With PBE+U, we obtain for EuZnGe [P63/mmc] a magnetic moment per atom of 2.37 μB per atom. Experiment gives EuZnGe (hexagonal ZrBeSi-type, P63/mmc) a saturation moment per atom of 2.333 μB (single crystal, in a saturating field, 1.8 K, SQUID magnetometry).
Calculations on tantalum phosphide [P6̄m2, #187] with revPBE yield a near-Fermi-level density of states (DOS, window half-width ≈ 0.2 eV) of 0.154 states/eV per atom and an average Fermi velocity of 4.076 10⁵ m/s.
Calculations on ordered PtGe₀.₂₅Si₀.₇₅ [Pm, #6] with DFT-PBE yield a crystal density of 12.35 g/cc, an average nearest-neighbour interatomic distance of 2.446 angstrom, a unit-cell edge length a of 5.710 angstrom, a b lattice parameter of 3.659 angstrom, a lattice parameter c of 6.032 angstrom and an angle between the a and c axes of the conventional cell of 90.20 degrees.
With optB88-vdW, we obtain for h-boron nitride [P6₃/mmc, #194] (+3% uniaxial strain along [0001], other dimensions held) a CBM effective mass of 0.54 m0.
With DFT-PBEsol, we obtain for YAl₂N₃ [Cmc2₁, #36] (+1% uniaxial strain along [010]) a CBM effective mass of 0.58 m0.
With DFT-r2SCAN, we obtain for Al₃As₂Sb [Cm, #8] (remark: doubtful) a CBM effective mass of 0.32 m0.
With LDA+SOC, we obtain for a 2D sheet of GeSc₂SeTe₃ (+0.5% biaxial strain in its plane) (remark: doubtful) a work function φ of 4.93 eV.
With optB88-vdW, we obtain for AlN [F-43m] a bulk elastic modulus of 192 GPa. In the lab, AlN (wurtzite, P63mc) shows a bulk modulus of 208 GPa (powder, high-pressure XRD).
Calculations on ordered Sn₀.₅Ge₀.₅ [Fmmm, #69] with DFT-r2SCAN yield a near-Fermi-level density of states (DOS, window half-width ≈ 0.2 eV) of 0.343 states/eV per atom and an average Fermi velocity of 9.613 10⁵ m/s.
With DFT-PBEsol, we obtain for Ag₂CuSn [P3m1, #156] (at 2 GPa) (remark: doubtful) a near-Fermi-level density of states (DOS, window half-width ≈ 0.4 eV) of 0.340 states/eV per atom.
Calculations on cubic perovskite CsCaCl3 [Pm-3m] (+1.5% biaxial strain in the (110) plane) with DFT-PBE (remark: without LO-TO splitting) yield a highest optical phonon frequency at Γ of 233 cm-1.
With optB88-vdW, we obtain for In₂Al₂P₃As [R3m, #160] (remark: doubtful: it includes the strain energy of another functional's geometry) a ΔE_f of -0.43 eV/atom.
Calculations on MoSeTe [P3m1, #156] with DFT (LDA) (remark: doubtful: it includes the strain energy of another functional's geometry) yield a ΔE_f of -0.48 eV/atom.
Calculations on Mn2SeTe [R3m] (no spin) with DFT-PBE yield a computed band-gap energy of 0.00 eV. When Mn2SeTe (alloy, P63mc) is measured, the band gap is 2.7 eV (film, UV-visible optical transmission).
With DFT (LDA), we obtain for FePtPdNi [Pmmm, #47] (+2% uniaxial strain along [010]) a magnetic moment per atom of 1.15 μB per atom.
Calculations on MgLaTiO₄ [I4mm, #107] with SevenNet-0 (machine-learned potential) (remark: without LO-TO splitting) yield a highest optical phonon frequency at Γ of 748 cm-1.
With SevenNet-l3i5 (machine-learned potential), we obtain for InAl₂Sb₃ [I4̄m2, #119] an average volume per atom of 32.3 Å³/atom.
With DFT-PBEsol, we obtain for cubic strontium fluoride [Fm3̄m, #225] a unit-cell edge length a of 5.757 angstrom, a crystal density of 4.372 g/cc and an average nearest-neighbour interatomic distance of 2.493 angstrom. As measured, it has a = 5.8 Å (fluorite type) and a density of 4.24 g/cm³ (theoretical full density).
With DFT-r2SCAN, we obtain for GaAl₂BAs₄ [Cm, #8] (+2.4% uniaxial strain along [100]) a computed minimum direct energy gap of 0.522 eV.
With rev-vdW-DF2, we obtain for ordered Zr₁.₅Ti₀.₅N [Pm, #6] (remark: doubtful: it includes the strain energy of another functional's geometry) a ΔE_f of -1.41 eV/atom.
With MACE-MPA-0 (machine-learned potential), we obtain for SbP₄TaO₁₀ [Pc, #7] an average volume per atom of 15.3 Å³/atom.
With PET-OMat-S (machine-learned potential), we obtain for MnZn₂Te₃ [Cm, #8] (-1.6% uniaxial strain along [100]) an E(ε) − E(0) of 1.099 meV atom⁻¹ and an axial stress under uniaxial loading (tensile positive) of -0.744 GPa.
With MS2, we obtain for Ta2NbN3 [P3] (remark: doubtful: it includes the strain energy of another functional's geometry) a ΔE_f of -1.21 eV/atom.
With DFT-r2SCAN, we obtain for Cd₂PI [P3m1, #156] a computed minimum direct energy gap of 0.433 eV.
Calculations on K2SrH2Br2 [P4/mmm] (on the lattice of K2CaH2Br2) with PBE+D3 yield a m_h* (harmonic average over directions) of 1.027 m0.
With PET-OMat-S (machine-learned potential), we obtain for ordered Hf₀.₅Ti₀.₅N [P4/mmm, #123] (-1.6% uniaxial strain along [110]) (remark: without LO-TO splitting) a highest optical phonon frequency at Γ of 580 cm-1.
With DFT-PBE, we obtain for Ba3CaMn4O12 [P-3m1] (remark: not the ground state) a m_h* (harmonic average over directions) of 2.403 m0 and a maximum local spin moment of 2.679 μB.
Calculations on ZnCo6P4 [P-6m2] with PET-OMat-S (machine-learned potential) yield a Hill-averaged shear modulus G_H of 82.80 GPa, a VRH-averaged elastic modulus E of 218.4 GPa, a c11 of 332.5 GPa, a c12 of 139.7 GPa, a c13 of 146.9 GPa and a c33 of 281.7 GPa.
With HSE06@PBE, we obtain for cubic lead hafnate [Pm3̄m, #221] a computed band-gap energy of 3.54 eV. When PbHfO3 (perovskite, Pbam) is measured, the band gap is 3.4 eV (optical measurement).
With SevenNet-0 (machine-learned potential), we obtain for brookite (titanium dioxide) (-1.5% biaxial strain in the (100) plane) an average volume per atom of 10.9 Å³/atom. Measurements on unstrained TiO2 (Pbca) find a volume of 10.72 Å³/atom (diffraction).
With DFT-PBEsol, we obtain for cubic cesium antimonide (+1.2% uniaxial strain along [110]) a CBM effective mass of 0.16 m0.
With DFT-PBE, we obtain for Pb₄HgSnSe₆ [P3̄m1, #164] (remark: doubtful: the gap is so narrow that the bands may be inverted) a m_h* (harmonic average over directions) of 0.249 m0.